| crystal | space group | case | theory | remark | result | observed |
|---|---|---|---|---|---|---|
| cubic YbNi₄Au intermetallic | F4̄3m | - | GGA-PBEsol | doubtful | density of states within about 0.2 eV of the Fermi level 2.837 states/eV per atom | - |
| cubic Zr₂MoRh intermetallic | Fm3̄m | - | DFT-LDA | - | density of states within about 0.2 eV of the Fermi level 0.730 states/eV per atom; mean Fermi velocity 4.043 10⁵ m/s | - |
| cubic rubidium sodium scandium chloride (Rb₂NaScCl₆) | Fm3̄m | - | GGA-PBEsol | - | calculated smallest direct gap 3.937 eV | - |
| orthorhombic Mg₅Se₃Te₂ | Imm2 | - | PBEsol+D3(BJ) | - | calculated band gap 1.77 eV | - |
| monoclinic barium scandium oxide (Ba₂Sc₂O₅) | C2/m | - | GGA-PBEsol | - | bulk modulus 86 GPa | - |
| orthorhombic Zn₃STe₂ | Imm2 | - | BEEF-vdW | - | bulk modulus 47 GPa | - |
| SiRu2O6 | P-31m | - | SevenNet-l3i5 (machine-learned potential) | - | formation energy -1.41 eV/atom | - |
| double perovskite NbScBa₂O₆ | Fm3̄m | - | GGA-PBEsol | - | lowest optical phonon at the zone centre (negative if imaginary) 81.76 cm⁻¹; mean electronic relative permittivity 5.245; long-wavelength refractive index (mean over directions) 2.290; birefringence (extraordinary less ordinary index) 0.000 | - |
| monoclinic Al₄NP₂As | Pm | - | GGA-PBEsol | - | shear modulus (Hill average) 47.54 GPa; Young's modulus (Hill average) 122.3 GPa; Poisson's ratio (Hill average) 0.286; Vickers hardness (empirical estimate) 7.178 GPa; longitudinal speed of sound in a polycrystal 7.271 km/s; transverse speed of sound in a polycrystal 3.981 km/s | - |
| tetragonal TaNbZnNi intermetallic | P4mm | - | HISS+SOC | - | density of states within about 0.2 eV of the Fermi level 0.624 states/eV per atom; mean Fermi velocity 4.248 10⁵ m/s | - |
| rhombohedral barium tin fluoride (BaSnF₆) | R3̄m | - | PBEsol+D3 | - | calculated band gap 4.89 eV | - |
| rhombohedral LaNaSSe | R3m | - | r²SCANh | - | volume 27.0 Å³/atom | - |
| Al2GeS | I-42d | -1.5% biaxial strain in the (110) plane, other dimensions held | r²SCAN | - | energy relative to the unstrained cell 5.412 meV/atom; mean in-plane stress, positive in tension -2.724 GPa | - |
| PbHg2MgTe2S2 | C2 | - | PET-MAD-S 1.6 (machine-learned potential) | - | shear modulus (Hill average) 9.54 GPa; Young's modulus (Hill average) 26.17 GPa; highest zone-centre vibration of the computed cell 323.8 cm⁻¹; Poisson's ratio (Hill average) 0.372; longitudinal speed of sound in a polycrystal 2.718 km/s; transverse speed of sound in a polycrystal 1.228 km/s | - |
| tetragonal Al₃NAs₂ | I4̄m2 | +3% (001) biaxial strain | GGA-PBEsol | - | energy relative to the unstrained cell 13.16 meV/atom; mean in-plane stress, positive in tension 3.954 GPa | - |
| hexagonal GaTa₄GeC₂ | P6̄m2 | - | GGA-PBEsol | - | formation energy -0.57 eV/atom | - |
| trigonal GaNaAsH | P3m1 | - | evGW0@r²SCAN | doubtful: the step to a band edge, which was taken from another method's bands, may not hold here | calculated band gap 2.43 eV | - |
| TiNiSi | F-43m | - | GGA-PBEsol | - | electron effective mass 0.85 m_e | - |
| GaAlAsSb | R3m | - | GGA-PBEsol | - | lowest optical phonon at the zone centre (negative if imaginary) 38.69 cm⁻¹ | - |
| monoclinic CdCu₂SiSeTe₃ | Cm | - | evGW0@r²SCAN | - | calculated smallest direct gap 0.915 eV | - |
| rhombohedral yttrium aluminum oxide (YAlO₃) | R3̄c | ε_biax = +2.4% in the (0001) plane, all other strains zero | PET-MAD-S 1.6 (machine-learned potential) | - | energy relative to the unstrained cell 19.03 meV/atom; mean in-plane stress, positive in tension 11.87 GPa | - |
| tetragonal silver cadmium gallium selenide (AgCd₂GaSe₄) | I4̄2m | - | MACE-MPA-0 (machine-learned potential) | - | shear modulus (Hill average) 13.72 GPa; Young's modulus (Hill average) 37.13 GPa; elastic constant C11 55.39 GPa; elastic constant C12 37.53 GPa; elastic constant C13 36.48 GPa; elastic constant C33 48.00 GPa | - |
| trigonal scandium titanium nitride (Sc₂TiN₃) | P3̄m1 | lattice parameters set to Sc₂HfN₃ values | r²SCAN | - | resistivity times mean free path, ρλ (along c) 35.31 10⁻¹⁶ Ω m² | - |
| trigonal NaCsSeF₆ | P312 | +1% (0001) biaxial strain | HSE06+BSE | - | binding energy of the lowest direct exciton 2.428 eV; energy of the lowest bright exciton 3.401 eV; refractive index at 589 nm with excitons 1.628 | - |
| Nb | Pm-3n | - | MACE-MPA-0 (machine-learned potential) | - | volume 18.8 Å³/atom | Nb (Im-3m): volume = 18.07 Å³/atom (diffraction) |
| NiAs-type SnPt | - | ε_biax = +1.5% in the (0001) plane, all other strains zero | HSE | - | calculated band gap 0.00 eV | unstrained SnPt (B8_1, P63/mmc): band gap = 0 eV (a metal, no gap) |
| BaPdSbO6 | P312 | - | rev-vdW-DF2 | - | density of states within about 0.2 eV of the Fermi level 0.846 states/eV per atom | - |
| tetragonal silver tantalum niobium sulfide (Ag₆TaNbS₈) | P4̄m2 | - | AM05 | - | volume 26.6 Å³/atom | - |
| ScZnGa2 | R-3m | - | PET-MAD-S 1.6 (machine-learned potential) | - | lowest optical phonon at the zone centre (negative if imaginary) 98.23 cm⁻¹ | - |
| InGaP2 | R3m | on the lattice of InGaAs2 | HSE | - | calculated band gap 0.90 eV | unstrained InGaP2 (alloy, F-43m): band gap = 1.9 eV (295 K) |
| Ge2N2O | Cmc21 | - | r²SCAN | - | bulk modulus 85 GPa | - |
| tetragonal calcium titanium platinum oxide (Ca₂TiPtO₆) | I4/m | - | MACE-MPA-0 (machine-learned potential) | - | highest zone-centre vibration of the computed cell 761.2 cm⁻¹ | - |